First-principles data

Rh
functional: SCAN
calculated E_g: 0.0 eV
observed: band gap 0 eV (a metal, no gap)

FeTeSe in Pmn21
functional: HSEsol
calculated E_g: 1.3 eV

rutile GeO2(100) in P42/mnm, film 11.1 angstroms in thickness
functional: GGA-PBEsol
calculated E_g: 2.1 eV
observed: bulk GeO2 (rutile, P42/mnm): band gap 4.68 eV (10 K, optical absorption)

TaMoGe2Si2, film, in (100) orientation,, film thickness ~8 Å, plane indexed on the ordered lattice, Pd replacing the outermost Ge atoms
functional: GGA-PBE
calculated E_g: 0.0 eV

monoclinic InSe in C2/m, two-dimensional (2D) nanosheet, 3 monolayers
functional: HSE06@PBE
calculated E_g: 1.9 eV
observed: InSe (R3m): band gap 1.62 eV (nanostructure, 4 layers, 300 K, Photoluminescence)

AlGa3SeS3 in P3m1
functional: PBE+D3(BJ)
calculated E_g: 1.4 eV

rhombohedral SiGe(11-20) in R-3m, 5.9 Å slab, dangling bonds saturated with H
functional: HSE06@PBE
calculated E_g: 2.1 eV
observed: Si0.5Ge0.5 (alloy, amorphous): optical gap 1.43 eV (film, hydrogenated a-Si,Ge:H, about 50 at.% Ge, magnetron sputtered, Tauc plot)

hexagonal LiScS2(11-20) in P-6m2, film 17.4 angstroms in thickness
functional: GGA-PBEsol
calculated E_g: 1.2 eV

monoclinic HfTiO4 in C2/m
functional: GGA-PBEsol
calculated E_g: 2.8 eV
observed: HfTiO4 (orthorhombic, Pbcn): optical gap 3.42 eV (nanostructure, nanocrystalline sputtered film, allowed indirect transition, optical transmission)

CdI2 in R3m, sheet, 1 layer
functional: HSE06+D3(BJ)
calculated E_g: 3.4 eV
observed: bulk CdI2 (phase not stated): band gap 3.48 eV

TaW, (010) film, about 12 Å thick ({110} on the underlying cubic axes), with Ti for the outermost Ta
functional: DFT-LDA
calculated E_g: 0.0 eV

GaAl4P3As2 in Imm2, (100) surface, 7.9 Å film
functional: PBE0@PBE
calculated E_g: 2.7 eV